Calculated properties

Calculations on ordered InAs0.5Sb0.5 (Pmn21, No. 31) with DFT-PBE yield a cell volume per atom of 32.9 Å^3/atom.

Calculations on InGaPAs (R3m, No. 160) (+2.4% biaxial strain in the (0001) plane) with DFT (LDA) yield a cell volume per atom of 24.3 Å^3/atom.

With PBE+D3(BJ), we obtain for Mo3VS7Se (Cm, No. 8) (at 4 GPa) a longest Se bond length in the first coordination shell of 2.494 angstrom and a relative volume change of -5.986 %.

Calculations on PbCd4S5 (C2/m, No. 12) with DFT-r2SCAN yield a density of 6.330 g cm⁻³, a nearest-neighbor distance averaged over all atoms of 2.712 angstrom, a cell length a of 13.02 angstrom, a b-axis length of 3.930 angstrom, a length of lattice vector c of 9.641 angstrom and a conventional unit-cell parameter β of 119.7 °.

With revPBE, we obtain for Cs4BaBr6 (R-3c) (+2.4% uniaxial strain along [11-20]) a computed E_g^dir of 4.509 eV.

Calculations on sodium hexafluorophosphate (Fm-3m, No. 225) with r2SCANh yield a computed energy band gap of 9.26 eV.

Calculations on MoSSe (P-6m2, No. 187) (-1.6% uniaxial strain along [1-100]) with GW (G0W0@PBEsol) yield a computed E_g^dir of 1.470 eV.

With DFT (LDA), we obtain for LiLa4CuO8 (Cmmm, No. 65) a cell length a of 5.177 angstrom, a b-axis length of 12.99 angstrom, a length of lattice vector c of 5.170 angstrom, a density of 7.200 g cm⁻³ and a nearest-neighbor distance averaged over all atoms of 2.107 angstrom. As measured, it has a = 5.251, b = 13.154, c = 5.252 Å (diffraction, on the paper's own axes).

With SevenNet-0 (machine-learned potential), we obtain for IrCoNiSi6 (P3m1, No. 156) a heat of formation of -0.45 eV atom⁻¹.

With PBE+D3(BJ), we obtain for AlB5N6 (R32, No. 155) (-2% biaxial strain in the (0001) plane) an orientationally averaged effective hole mass (harmonic average) of 0.984 m_e, a strain energy of 25.26 meV per atom and an average in-plane stress (tensile positive) of -22.08 GPa.

With PET-MAD-S 1.6 (machine-learned potential), we obtain for IrCS4 (P21/c, No. 14) (+1.5% uniaxial strain along [100]) a cell volume per atom of 18.3 Å^3/atom.

Calculations on A15 V3Pb (Pm-3n) (+0.8% uniaxial strain along [111]) with DFT-PBE yield a mean density of states in a window of roughly ±0.2 eV centred on E_F of 1.350 states/eV per atom, a strain energy of -0.034 meV per atom and an applied uniaxial stress (σ > 0 for tension) of 0.048 GPa.

Calculations on InGaAlN3 (Cmc21, No. 36) with r2SCAN+rVV10 (remark: doubtful) yield an orientationally averaged effective hole mass (harmonic average) of 0.591 m_e.

With PW91, we obtain for YBi2O4Br (P4/mmm, No. 123) a computed energy band gap of 1.39 eV.

With SevenNet-l3i5 (machine-learned potential), we obtain for HgZnSeTe (R3m, No. 160) (-3% biaxial strain in the (10-10) plane) a lowest optical phonon frequency at Γ (imaginary shown as negative) of 25.60 1/cm.

With DFT-PBEsol, we obtain for NiAl2 (C2/m) (-2.25% biaxial strain in the (001) plane) a computed energy band gap of 0.00 eV.